Computed values

Crystal & Symmetry & System & Functional & Remark & K$_{0}$ [GPa] & experiment \\
\hline
BN & P$\bar{6}$m2 & - & r²SCAN+rVV10 & - & 149 & BN (4-coordinate): bulk modulus = 369 GPa \\
Mn$_{2}$PdAu & Fm$\bar{3}$m & - & DFT (LDA) & not the ground state & 164 & - \\
cubic antiperovskite Sr$_{3}$PbO & - & - & DFT (LDA) & - & 52 & - \\
SnSi$_{2}$ & P3m1 & - & DFT-PBE & - & 63 & - \\
CoPdNi$_{2}$ & R3m & - & PET-OMat-S (machine-learned potential) & - & 183 & - \\
BaSrHfSnO$_{6}$ & P4/nmm & - & MACE-MPA-0 (machine-learned potential) & - & 148 & - \\
Mg$_{3}$PH$_{3}$ & Pm$\bar{3}$m & - & PET-OMat-S (machine-learned potential) & - & 53 & - \\
RbSr2AsBr2 & P-6m2 & - & PET-OMat-S (machine-learned potential) & - & 22 & - \\
AgCuAl & P3m1 & - & PET-OMat-S (machine-learned potential) & - & 107 & - \\
Ge$_{2}$SSe$_{3}$ & P3m1 & - & PBE+D3(BJ) & - & 38 & - \\
InGaNAs & R3m & - & PET-OMat-S (machine-learned potential) & - & 75 & - \\
Cd$_{2}$AsI & R3m & - & PET-OMat-S (machine-learned potential) & - & 18 & - \\
SnGe$_{2}$SiO$_{8}$ & Cmm2 & - & rigid-ion Morse (force field) & - & 270 & - \\
MoRe$_{3}$ & Pmm2 & - & DFT-PBEsol & - & 362 & - \\
rock-salt CuCl & - & - & GFN1-xTB (tight binding) & - & 85 & CuCl (F-43m): bulk modulus = 38.1 GPa (powder, high-pressure neutron diffraction) \\
YSc$_{2}$GaN$_{4}$ & R$\bar{3}$m & R-3m order with 20% unlike pairs & SevenNet-l3i5 (machine-learned potential) & - & 183 & - \\
In$_{2}$CO & R$\bar{3}$m & - & SevenNet-l3i5 (machine-learned potential) & - & 105 & - \\
AgBiCl$_{4}$ & C2/m & - & PET-MAD-S 1.6+D3(BJ) (machine-learned potential) & - & 18 & - \\
LiCdPtSn & F-43m & - & DFT (LDA) & - & 112 & - \\
TiTaNbC$_{3}$ & P$\bar{3}$m1 & P-3m1 order with 33% unlike pairs & SevenNet-l3i5 (machine-learned potential) & - & 282 & - \\
SnPbSi$_{6}$ & R3m & - & DFT (LDA) & - & 73 & - \\
Ba$_{2}$ZrSnO$_{6}$ & P4/mmm & - & DFT-PBE & - & 143 & - \\
Sn$_{3}$Ge$_{7}$ & R3m & - & PET-OMAD-S (machine-learned potential) & - & 53 & - \\
In$_{5}$Ga$_{3}$ & C2/m & - & SevenNet-0 (machine-learned potential) & doubtful & 34 & - \\
TiGe & F-43m & on the lattice of SnGe & DFT (LDA) & - & 34 & - \\
HfTaNbC$_{3}$ & P$\bar{3}$m1 & P-3m1 order with 33% unlike pairs & PET-OMat-S (machine-learned potential) & - & 275 & - \\
hexagonal diamond Si & P6$_{3}$/mmc & - & DFT-PBE & - & 88 & Si (Fd-3m): bulk modulus = 98 GPa (isothermal) \\
Hg2ZnS2Se & P3m1 & on the lattice of Cd2ZnS2Se & DFT-PBE & - & 57 & - \\
SrZrO$_{3}$ & Pm$\bar{3}$m & at 12 GPa & SevenNet-l3i5 (machine-learned potential) & - & 200 & SrZrO3 (Pnma) at ambient pressure: bulk modulus = 157 GPa (powder, quoted from McKnight et al. and Knight and Bull) \\
Ba & Fm-3m & - & DFT-PBEsol & - & 9 & Ba (bcc, Im-3m): bulk modulus = 10.3 GPa (298 K, annealed) \\
Cu & - & - & DFT-PBE & - & 142 & bulk modulus = 137 GPa (fcc) \\
Ti3MoCo2 & Fmm2 & - & SevenNet-0 (machine-learned potential) & - & 162 & - \\